First-principles data

In the lab, AgTi (P4/nmm) shows a formation enthalpy of -3.199 kJ/mol (powder, direct synthesis calorimetry).
Q: What does MS2 give for AgTi (space group Pmma) (remark: doubtful: it includes the strain energy of another functional's geometry)?
A: The formation energy from the elements is 0.02 eV/atom.

Q: What does r2SCAN-L give for YLaC4 (space group P4/mmm) (1/1 superlattice)?
A: The formation energy from the elements is -0.39 eV/atom.

Task: estimate the SevenNet-0 (machine-learned potential) result for Mn2N (space group Pnnm).
Answer: formation energy from the elements -0.32 eV/atom

Task: estimate the r2SCAN meta-GGA result for Nb2Te2S (space group C2/m).
Answer: formation energy from the elements -0.76 eV/atom

Task: estimate the DFT (PBEsol) result for YRu3Ni2 (space group P6/mmm).
Answer: formation energy from the elements -0.08 eV/atom

Task: estimate the vdW-DF3-opt1 result for A15 PtTi3 (remark: doubtful: it includes the strain energy of another functional's geometry).
Answer: formation energy from the elements -0.67 eV/atom

Q: What does HSE06 hybrid DFT give for RhCaSi (space group P4/nmm) (remark: doubtful: it includes the strain energy of another functional's geometry)?
A: The formation energy from the elements is -0.95 eV/atom.

Q: What does HSE06 hybrid DFT give for Ir4GaSn2Pb (space group P-6m2) (1 + 1 superlattice) (remark: doubtful: it includes the strain energy of another functional's geometry)?
A: The formation energy from the elements is -0.19 eV/atom.

Q: What does rev-vdW-DF2 give for CdPb2S3 (space group Immm) (remark: doubtful: it includes the strain energy of another functional's geometry)?
A: The formation energy from the elements is -0.65 eV/atom.

Q: What does MACE-MPA-0 (machine-learned potential) give for ordered LiTa0.5Nb0.5O2 (space group P-6m2) (3/3 superlattice)?
A: The formation energy from the elements is -2.42 eV/atom.

Task: estimate the r2SCAN meta-GGA result for Nb2B3 (space group Cmcm).
Answer: formation energy from the elements -0.82 eV/atom

Q: What does OFR2 give for SnCoCuAg (space group Pmmm) (remark: doubtful: it includes the strain energy of another functional's geometry)?
A: The formation energy from the elements is 0.19 eV/atom.

Measurements on BaO2 (I4/mmm) find a formation enthalpy of -629.7 kJ/mol, or -2.175 eV/atom (298 K).
Task: estimate the DFT (PBEsol) result for tetragonal BaO2 (remark: doubtful: it relaxed to a cell whose proportions differ from the given one's by over 8%).
Answer: formation energy from the elements -1.97 eV/atom

Task: estimate the PET-MAD-S 1.6 (machine-learned potential) result for AgPSe (space group Pnma).
Answer: formation energy from the elements -0.09 eV/atom

Task: estimate the DFT (PBEsol) result for AlFeCr2 (space group Immm).
Answer: formation energy from the elements -0.15 eV/atom

In the lab, AlPd (phase not stated) shows a formation enthalpy of -39 kcal/mol, or -0.846 eV/atom (298 K).
Task: estimate the MACE-MPA-0 (machine-learned potential) result for AlPd (space group Pnma).
Answer: formation energy from the elements -0.81 eV/atom

Task: estimate the PET-OMat-S (machine-learned potential) result for ordered Cs0.5Rb1.5PtBiSb (space group Cm) (2/2 superlattice).
Answer: formation energy from the elements -0.38 eV/atom

Task: estimate the r2SCAN meta-GGA result for ordered Sc0.5Al0.25Ga0.25N (space group Pm) (3/3 superlattice).
Answer: formation energy from the elements -1.50 eV/atom

Q: What does optB86b-vdW give for Pt2Mo-type Ni2Mo?
A: The formation energy from the elements is -0.10 eV/atom.

Q: What does MACE-MPA-0+D3(BJ) (machine-learned potential) give for GeSeS (space group P21/c) (2 + 2 superlattice)?
A: The formation energy from the elements is -0.33 eV/atom.

Q: What does DFT-LDA give for Ni2Al (space group I4/mcm) (remark: doubtful: it includes the strain energy of another functional's geometry)?
A: The formation energy from the elements is -0.20 eV/atom.

Task: estimate the HSE06 hybrid DFT result for InAlAg2La (space group I4mm) (1/1 superlattice) (remark: doubtful: it includes the strain energy of another functional's geometry).
Answer: formation energy from the elements -0.39 eV/atom

Task: estimate the r2SCAN meta-GGA result for V2Rh (space group C2/m).
Answer: formation energy from the elements -0.30 eV/atom

Task: estimate the HSE06 hybrid DFT result for AlCoBe4 (space group F-43m).
Answer: formation energy from the elements -0.26 eV/atom

Task: estimate the DFT (PBEsol) result for HgAsP (space group I212121).
Answer: formation energy from the elements 0.06 eV/atom

Task: estimate the DFT-LDA result for Zn2C3 (space group C2/m) (remark: doubtful: it includes the strain energy of another functional's geometry).
Answer: formation energy from the elements 0.68 eV/atom

Task: estimate the r2SCAN+rVV10 result for Pt3CuRhTa (space group R3m) (remark: doubtful: it includes the strain energy of another functional's geometry).
Answer: formation energy from the elements -0.24 eV/atom

Q: What does TM give for Al2Co2Ti (space group R3m) (remark: doubtful: it includes the strain energy of another functional's geometry)?
A: The formation energy from the elements is -0.14 eV/atom.

Q: What does r2SCAN meta-GGA give for AlIrBe4 (space group F-43m)?
A: The formation energy from the elements is -0.64 eV/atom.

In the lab, ZnSnAs2 (I-42d) shows a formation enthalpy of -58.6 kJ/mol.
Q: What does HSE06 hybrid DFT give for chalcopyrite ZnSnAs2 (space group I-42d)?
A: The formation energy from the elements is -0.27 eV/atom.

Q: What does HSE06 hybrid DFT give for IrAgBa2S4 (space group Amm2) (2/2 superlattice)?
A: The formation energy from the elements is -1.18 eV/atom.

Task: estimate the DFT (PBEsol) result for Nb2LaSi2C (space group P4/mmm).
Answer: formation energy from the elements -0.66 eV/atom